Formula	Space group	Case	Theory	Remark	Result	experiment
LiNbO3-type MgO3Si	-	-	SevenNet-0 (machine-learned potential)	-	volume 8.6 Å³ per atom	MgO3Si (Pbca): volume 10.42 Å³/atom (diffraction)
ZrWS3Se	P3m1	-	rev-vdW-DF2	-	calculated band gap 0.00 eV	-
CsK2	P6_3/mmc	-1% equibiaxial strain in (0001)	DFT (LDA)	-	calculated band gap 0.00 eV	-
INZn2	-	2D sheet	WC	-	calculated smallest direct gap 0.677 eV	-
anhydrite II (CaO4S)	-	-3% equibiaxial strain in (010)	PET-MAD-S 1.6 (machine-learned potential)	-	volume 12.1 Å³ per atom	unstrained CaO4S (Cmcm): volume 12.71 Å³/atom (diffraction)
CdNiSn8	C222	-	revPBE	-	density of states within about 0.2 eV of the Fermi level 0.518 states/eV per atom	-
Ga3AlP4	Amm2	+2% biaxial strain in the (001) plane	PBEsol+D3	-	mean electron mass 0.31 electron masses	-
CaPb3	Pm-3m	-	RPBE	doubtful	density of states within about 0.2 eV of the Fermi level 0.398 states/eV per atom; mean Fermi velocity 4.629 10⁵ m/s	-
GaAlN2	I41/amd	-	revPBE	doubtful: it includes the strain energy of another functional's geometry	energy of formation -0.41 eV per atom	-
Fe3Co3Ni2	Pmmm	-	vdW-DF-cx	-	density of states within about 0.2 eV of the Fermi level 1.001 states/eV per atom; spin polarisation near the Fermi level -43.70 %; largest spin moment on one atom 2.562 μB	-
AlCdInO4	Imma	+1.2% equibiaxial strain in (001)	DFT-PBE	-	calculated band gap 1.31 eV	-
GaInO3 II	-	+3% [0001] uniaxial strain	DFT-PBEsol	-	volume 11.7 Å³ per atom	unstrained GaInO3 (P63/mmc): volume 11.42 Å³/atom (diffraction)
α-O3Rh2	-	(0001) in-plane biaxial strain of +1.6%, no out-of-plane cell relaxation	SevenNet-0+D3(BJ) (machine-learned potential)	-	lowest optical phonon at the zone centre (negative if imaginary) 120.4 cm⁻¹	-
Ga4Ni3	C2/m	shear strain of +1.5% between the [010] and [100] directions	DFT-PBEsol	-	mean distance to the nearest neighbour 2.396 Å; shortest distance from Ga to its first shell of neighbours 2.388 Å; longest distance from Ga to its first shell of neighbours 2.528 Å	-
Ag2LiSn	P4/mmm	-	PBE+D3	doubtful: it includes the strain energy of another functional's geometry	energy relative to the Fm-3m order 41.42 meV/atom	-
SSe2Sr3	P-6m2	constrained to the Ca3SSe2 lattice	HSE06@PBE	-	calculated band gap 2.88 eV	-
Ba2O6SnTi	Amm2	-	optB88-vdW	-	mean electron mass 0.41 electron masses	-
AsNi2PSe6	Cm	-2.4% equibiaxial strain in (001)	rev-vdW-DF2	-	density of states within about 0.2 eV of the Fermi level 0.699 states/eV per atom; energy relative to the unstrained cell 11.31 meV/atom; mean in-plane stress, positive in tension -3.707 GPa	-
AuRbSe	Cmcm	+2.4% equibiaxial strain in (100)	DFT (r2SCAN)	-	mean electron mass 0.42 electron masses	-
B3N5Sb2	R3m	ε = +2% along [0001], all other strain components zero	LAK	-	calculated band gap 0.00 eV	-
H12N6NiO4	C2/m	+3.6% [010] uniaxial strain	rev-vdW-DF2	doubtful	mean electron mass 5.62 electron masses	-
In3N2Sb	I-4m2	-	MACE-MPA-0 (machine-learned potential)	-	energy of formation 0.17 eV per atom	-
W2Mo2S7Se	Pm	-2.4% biaxial strain in the (001) plane	r2SCAN+D3(BJ)	-	longest distance from S to its first shell of neighbours 2.395 Å; strain normal to the (001) plane 0.963 %	-
4H-CSi	-	-	DFT-PBEsol	doubtful: it includes the strain energy of another functional's geometry	energy of formation -0.27 eV per atom	formation enthalpy -66.6 kJ/mol (4H)